Simulation summary

[DFT (r2SCAN)] Nb2Mo2Se5S (Pm): mean distance from Se to its 3 nearest neighbours = 2.555 Å, mean distance from S to its 3 nearest neighbours = 2.605 Å
[DFT-PBEsol] Ge6 Nb1 Ta2 (C222, #21): density of states at the Fermi level = 0.445 states/eV per atom
[DFT (r2SCAN)] Mo1 S1 Se1 (C2/m, #12), 2D slab, 2-layer: computed band gap = 1.24 eV; vs observed: Mo1 S1 Se1 (Janus 1H monolayer, P3m1): optical gap 1.75 eV (monolayer, 77 K, photoluminescence)
[AM05] Ge2 N8 Si3 Zr1 (C2/m, #12) (remark: doubtful): hole mass (harmonic mean over directions) = 0.888 m_e
[DFT-PBE] Mg1 Nb1 O6 Ta1 (P42nm, #102): formation energy = -2.81 eV/atom
[DFT-PBEsol] ordered Zr0.5Ti0.5C (Pmmn, #59): volume = 11.4 Å³/atom
[PET-OMAD-S (machine-learned potential)] Bi1 Sb1 Te3, 2D slab: mean in-plane Young's modulus of the sheet = 39.21 N/m
[r2SCAN+rVV10] Mg1 Se1, film with its surfaces parallel to the (11-20) planes, thickness ≈ 8 Å, S substituted for the outermost Se: electron affinity = 2.93 eV
[DFT (r2SCAN)] Al3 La3 N2 O6 (Cm, #8), neutral La-site vacancy (V_La) (next to 1 N and 3 O), 28-site supercell: net spin moment of the cell = 3 μB, largest spin moment on one atom = 1.056 μB
[DFT (r2SCAN)] K1 Na1 Te1 (Pnma, #62), (0 0 1) surface, slab thickness = 13.9 Å: electron affinity = 1.25 eV
[DFT (LDA)] Pb1 Se2 Zn1 (R3m, #160), 2D slab, 1L nanosheet: computed smallest direct gap = 1.512 eV
[rev-vdW-DF2] Pt1 S4 Sn1 (P2/m, #10), neutral interstitial S (S_i), pure-element reservoirs, 24-atom supercell (remark: doubtful: it includes the strain energy of another functional's geometry): formation energy = 2.15 eV
[PBE0@PBE] InBr (Cmcm), sheet, 1 layer: ionization energy = 5.85 eV
[PBE0@PBE] Ga1 N1, (10-10) surface, slab thickness = 8.4 Å: computed smallest direct gap = 3.382 eV; vs observed: bulk Ga1 N1 (2H, P63mc): band gap 3.39 eV (300 K)
[PET-MAD-S 1.6 (machine-learned potential)] W2MoN3 (Cm): lowest optical phonon at the zone centre (negative if imaginary) = 117.6 cm⁻¹
[DFT-PBEsol] Ag2 Cu1 Sn1 (P21/m, #11), (0 1 0) surface, slab thickness = 4.6 Å: mean distance to the nearest neighbour = 2.707 Å, distance between the film's outermost nuclei = 2.440 Å, shortest distance between two atoms = 2.627 Å
[DFT-PBEsol] Ag1 Co2 Cu1 (P-6m2, #187): formation energy = 0.36 eV/atom
[HSE06@PBE] Al1 Ga1 O3 (R-3, #148), (0001) surface, slab thickness = 13.3 Å: computed band gap = 5.57 eV; vs observed: Al1 Ga1 O3 (alloy, R-3c): band gap 6.45 eV (film, XPS energy-loss onset)
[DFT-PBEsol] ordered InTe0.5S0.5 (Pmn21, #31), (1 0 0) surface, slab thickness = 4.2 Å: electron affinity = 4.39 eV
[DFT-PBE] ordered WSe1.5Te0.5 (P3m1, #156), As substituting for Se (As_Se) (site 3 of 3), x_As = 16.7% (remark: doubtful): net spin moment of the cell = 0.073 μB, largest spin moment on one atom = 0.046 μB
[DFT-PBE] WMoGeSi3 (Amm2) (remark: doubtful): density of states within about 0.2 eV of the Fermi level = 0.115 states/eV per atom
[MACE-MPA-0+D3(BJ) (machine-learned potential)] Bi1 Sb1 Se3 (R3m, #160) (remark: without LO-TO splitting): highest zone-center phonon frequency = 202 cm-1
[DFT-PBEsol] 2H-CuInO2 (P63/mmc, #194), neutral Cu-site vacancy (V_Cu), 32-site supercell: computed widest gap near the Fermi level = 0.657 eV, computed gap between filled and empty levels = 0.000 eV
[hybrid DFT (HSE06)] WTe2, neutral Te vacancy in a sheet, 36-atom cell (remark: doubtful): electron affinity = 3.61 eV
[HSE06@PBE] ordered Sn0.5Si0.5O2 (C2221, #20), neutral interstitial H atom (H_i), 24-site supercell (remark: doubtful): computed widest gap near the Fermi level = 2.233 eV
[DFT-PBEsol] NbSnS4 (P2/m), sheet, 2 layers: work function = 5.82 eV
[DFT-PBE] B1 Ca3 N3 (P4/mmm, #123), (1 1 0) surface, slab thickness = 7.5 Å: ionization energy = 2.45 eV
[RPBE] BaFe2S4 (I4/m), (100) surface, 3.6 Å film (remark: doubtful: it includes the strain energy of another functional's geometry): surface energy = 0.06 J/m2
[DFT-PBE] Al3P2As (P1), neutral Al interstitial, 24-atom cell: largest shift of a host atom = 0.174 Å
[DFT-PBE] C1 Cr2 N1 (P-3m1, #164): computed band gap = 0.00 eV
[DFT-PBE] Cu2WP2Cl2, sheet: computed widest gap near the Fermi level = 0.822 eV, computed gap between filled and empty levels = 0.822 eV
[PET-MAD-S 1.6 (machine-learned potential)] Li3 Te3 Tl1 (Pm-3m, #221): longitudinal speed of sound in a polycrystal = 3.062 km/s, transverse speed of sound in a polycrystal = 1.654 km/s, elastic Debye temperature = 175.2 K